Calculated properties

vdW-DF3-opt1 run on In3Al2As2Sb3 [Imm2] finished: formation energy = -0.16 eV/atom
r2SCAN-L run on YCu2Al3 [P6/mmm], +3% shear strain between [0001] and [11-20] finished: density of states within about 0.2 eV of the Fermi level = 0.250 states/eV per atom, energy relative to the unstrained cell = 3.774 meV/atom, shear stress = 2.447 GPa
PET-MAD-S 1.6 (machine-learned potential) run on CaWF6 [P312], same cell size and shape as SrWF6 (remark: without LO-TO splitting) finished: highest zone-center phonon = 603 cm-1
DFT-PBEsol run on Rb2PdTe2 [Immm] finished: volume = 34.2 Å³/atom
hybrid DFT (HSE06) run on kesterite-type Cu2ZnGeS4 (remark: without LO-TO splitting) finished: highest zone-center phonon = 382 cm-1
DFT (r2SCAN) run on CuAu5Ga2 [I4/mmm] finished: density of states within about 0.4 eV of the Fermi level = 0.282 states/eV per atom, highest zone-centre vibration of the computed cell = 165.2 cm⁻¹
MACE-MPA-0+D3(BJ) (machine-learned potential) run on BeCuP [F-43m] finished: volume = 12.2 Å³/atom
HSE12s run on Nb2Os [P-3m1] finished: density of states within about 0.2 eV of the Fermi level = 0.297 states/eV per atom
DFT (r2SCAN) run on RbAuC2 [P4/mmm], [001] axis strained uniaxially by -4.5% (remark: without LO-TO splitting) finished: highest zone-center phonon = 2206 cm-1 [measured: unstrained RbAuC2 (P4/mmm): highest zone-centre phonon 1991 cm⁻¹ (powder, Raman)]
DFT (r2SCAN) run on NbPt2Ni [C2/m] finished: magnetic moment = 0.22 μB/atom
DFT-PBEsol run on Mg6LaZr [P4/mmm] finished: bulk modulus = 45 GPa
DFT (r2SCAN) run on B4P3Sb [Amm2], [001] axis strained uniaxially by +1.5% finished: volume = 13.3 Å³/atom
DFT (r2SCAN) run on stishovite (SiO2) [P4_2/mnm], under uniaxial strain of -3% in the [100] direction, other dimensions fixed finished: calculated smallest direct gap = 6.968 eV [measured: unstrained SiO2 (P42/mnm): optical gap 8.75 eV (single crystal, 290 K, optical absorption threshold)]
DFT (r2SCAN) run on Ti2WAl [Fm-3m] finished: volume = 15.9 Å³/atom
MS0 run on SrCaAuAg [F-43m] finished: density of states within about 0.2 eV of the Fermi level = 0.709 states/eV per atom, mean Fermi velocity = 6.274 10⁵ m/s
DFT (r2SCAN) run on K2PdBr4 [I4/mmm] finished: calculated band gap = 1.55 eV [measured: K2PdBr4 (P4/mmm): optical gap 1.82 eV (single crystal, 8 K, optical absorption)]
SevenNet-l3i5+D3(BJ) (machine-learned potential) run on Rb2NaAuO [P4/mmm] finished: volume = 28.1 Å³/atom
DFT-PBEsol run on In6PSb5 [C222] finished: transverse speed of sound in a polycrystal = 1.976 km/s, elastic Debye temperature = 204.9 K
hybrid DFT (HSE06) run on TiTa [P4/mmm] finished: density of states within about 0.2 eV of the Fermi level = 1.548 states/eV per atom, mean Fermi velocity = 4.589 10⁵ m/s
PBEsol+DMFT run on Sr2Ca2Ru4SiGe3 [I4mm], (001) biaxial strain, ε = +2.4% finished: largest lasting moment of a d shell in the paramagnet = 0.031 μB, largest instantaneous moment of a d shell = 1.403 μB, mass enhancement of the quasiparticles = 1.072
r2SCANh run on KPS3 [Immm] finished: calculated band gap = 2.63 eV
DFT-PBEsol run on SrZn2F6 [C2/m] finished: elastic Debye temperature = 317.1 K
DFT (r2SCAN) run on LuZnAl [Imma] finished: electron-phonon coupling constant λ = 0.367, electrons' mean free path at 300 K = 7.277 nm
DFT-PBEsol run on CsAlSi [P-6m2] finished: elastic constant C44 = 11.98 GPa, Poisson's ratio (Hill average) = 0.231, longitudinal speed of sound in a polycrystal = 4.299 km/s, transverse speed of sound in a polycrystal = 2.542 km/s, elastic Debye temperature = 264.9 K
DFT (LDA) run on GeSe [R-3m], shear strain of +3.6% between the [1-100] and [11-20] directions finished: lowest optical phonon at the zone centre (negative if imaginary) = 71.81 cm⁻¹
DFT (r2SCAN) run on Pt3Cu [P6_3/mmc] finished: formation energy = -0.08 eV/atom
DFT (r2SCAN) run on KIn3As2Te2 [P-4m2] (remark: doubtful) finished: hole mass (harmonic mean over directions) = 1.067 m_e
optB86b-vdW run on NiPtH6 [R-3] finished: density of states within about 0.2 eV of the Fermi level = 0.156 states/eV per atom
vdW-DF-cx run on PtAg2Cu4 [I4/mmm] finished: volume = 15.1 Å³/atom
hybrid DFT (HSE06) run on Li2O [P4_2/mnm] finished: volume = 9.3 Å³/atom [measured: Li2O (Fm-3m): volume 8.18 Å³/atom (diffraction)]
PET-MAD-S 1.6 (machine-learned potential) run on InGaAlSb3 [Cc] finished: formation energy = -0.24 eV/atom
DFT-PBEsol run on PdPtAuCu2 [Cm], pressurized to 5 GPa finished: volume = 13.6 Å³/atom